r2SCAN+U+rVV10 gives perovskite YTiO3 (space group Pnma) a max. atomic moment of 0.68 μ_B, a saturation magnetisation μ_0M_s of 0.20 T and an energy change from FM to the most stable non-FM ordering of 4 meV per magnetic atom. When it is measured, the ordered moment is 0.77 μB (powder, for Ti, low temperature, neutron diffraction) and the saturation moment per atom is 0.16 μB (orthorhombic GdFeO3-type perovskite, single crystal, magnetometry).
DFT-PBE predicts that Na2AuBi (space group Cmcm) has a ρ of 6.79 g cm⁻³, a decomposition energy ΔE_d (compound minus competing phases) of -29 meV/atom and a cohesive energy of the solid of 2.32 eV/atom.
r2SCAN+rVV10 gives Ta2NiS5 (space group Cmcm, orthorhombic) a ρ of 6.12 g cm⁻³, a decomposition energy ΔE_d (compound minus competing phases) of 1 meV/atom, a cohesive energy of the solid of 5.69 eV/atom and a density of states at the Fermi level of 0.10 per eV per atom.
vdW-DF3-opt2 gives Hg2PtI6 (space group P-1) a formation energy per atom of -0.17 eV/atom.
r2SCAN+rVV10 gives beta-dipotassium ditelluride a ρ of 3.41 g cm⁻³, a decomposition energy ΔE_d (compound minus competing phases) of 17 meV/atom and a cohesive energy of the solid of 2.71 eV/atom.
DFT-r2SCAN gives SnTh2 (space group P63/mmc, hexagonal) a mean atomic volume of 30.2 A^3/atom.
rev-vdW-DF2 predicts that (HBr)2(SBr2) (space group C2) has a mean atomic volume of 28.4 A^3/atom.
r2SCAN+U predicts that Mn2MgCl6 (space group Pnnm, orthorhombic) has a formation energy per atom of -1.79 eV/atom.
r2SCAN+rVV10 predicts that SnBa2Te3 (space group Imm2, orthorhombic) has a ρ of 5.31 g cm⁻³, a decomposition energy ΔE_d (compound minus competing phases) of 53 meV/atom and a cohesive energy of the solid of 4.02 eV/atom.
r2SCAN+U predicts that OsPtFeO6 (space group P312, trigonal) has a ρ of 9.21 g cm⁻³.
an optimally tuned hybrid (PBE-based, with a spin-orbit correction) gives scheelite SrWO4 (space group I41/a) a min. direct gap minus E_g (optimally tuned hybrid DFT) of 0.00 eV.
DFT-PBE predicts that Rh3ReHf3Mg (space group R3m, rhombohedral) has a mean atomic volume of 17.0 A^3/atom.
DFT-r2SCAN predicts that Mo2W2B3 (space group Imm2, orthorhombic) has a bulk modulus B of 322 GPa.
DFT-HSE06 predicts that RaSrHf2O6 (space group Cmmm) has a computed smallest direct gap of 5.38 eV.
r2SCAN+U predicts that double perovskite WFeCa2O6 (space group P21/c, monoclinic) has a computed smallest direct gap of 1.87 eV.
r2SCAN+U predicts that K2NaCrO4 (space group I-4) has a computed smallest direct gap of 0.84 eV.